When Pd3Au/Re(0001) at −0.5% strain, 180 °C is calculated with our DFT code (PBE), the lowest exchange energy with the second layer is 1.37 eV, the CO adsorption energy is -1.16 eV, the M-CO stretch of atop CO is 400 cm⁻¹ and the C-O stretch of atop CO is 2050 cm⁻¹. When H2N–Si(O)–O–Si(NH)–OH dimers at +0.5% strain is calculated with VASP (PBE, half hole), the O 1s shift is 0.62 eV and the Si 2p shift of the right atom is 1.75 eV. When the Pd₂ZrAl(0001) surface (space group #166) is calculated with DFT-r2SCAN, the surface energy is 1.7 J/m2. When ZrO2: monoclinic ZrO2 with 2 H added, structure e1e143 is calculated with our DFT code (PBEsol), the energy from the start is -1.17 eV. As measured, LaRh3B2 (P6/mmm) has a volume of 13.63 Å³/atom (diffraction). When LaRh3B2 (space group P6/mmm) (compare: mixture) is calculated with RPBE, the volume in RPBE is 14.05 Å³ per atom and the formation energy in RPBE is -0.656 eV per atom. We ran DFT-r2SCAN on the Hf₃Nb₂Ga₃(213̄1) surface (space group #193) and found that its work function is 4.1 eV. We ran DFT-r2SCAN on RbCu2Si (space group P63/mmc) and found that its formation energy is -0.1 eV/atom. We ran r²SCAN+rVV10 on AlHF₂ (space group #9) and found that its hole self-trapping energy is 1.35 eV and its depth of the self-trapped hole's level is 4.25 eV. When Li₃LaSb₂ (space group #164) (face: (0 0 1)) is calculated with r²SCAN, with faces that a learned potential relaxed and DFT didn't, the formation energy of a 5 nm particle, from slabs that a learned potential relaxed and DFT didn't is -0.905 eV per atom. When the HgU₂O₇(101̄4) surface (space group #166) is calculated with r²SCAN+rVV10 (remark: perhaps lowered by a distortion), the surface energy is 1.0 J/m2. When Ge, doped with 10^20.5 cm⁻³ Ga, grown at 800 °C is calculated with HSE (25% exact exchange in Si, 33% in Ge) defect energies with mass action (remark: in holes, at the solubility limit), the log10 of the doping limit per cm³ is 20.64. We ran r²SCAN+rVV10, against HSE06's band edges on interstitial H (Hᵢ) in rubidium germanium bromide (RbGeBr₃) (space group #33) and found that its defect's acceptor level, above the valence-band top is 0.88 eV and its defect's deepest level, from the nearer band edge is 0.88 eV. When ThTeF₂ (space group #119) is calculated with r²SCAN+D4, the density is 7.05 g/cm³. We ran r²SCAN+rVV10 on BaScInSe₄ (space group #62) and found that its volume is 26 Å³/atom. When the (001) surface of Co2Ni4Zn3 (space group P2/m) is calculated with RPBE, the adsorption energy of H by RPBE is -0.34 eV, the adsorption energy of CH3 by RPBE is 1.07 eV and the adsorption energy of H less that of CH3 by RPBE is -1.41 eV. When ordered Cs₀.₅Rb₀.₅F (space group #123) is calculated with BEEF-vdW, the volume is 28 Å³/atom.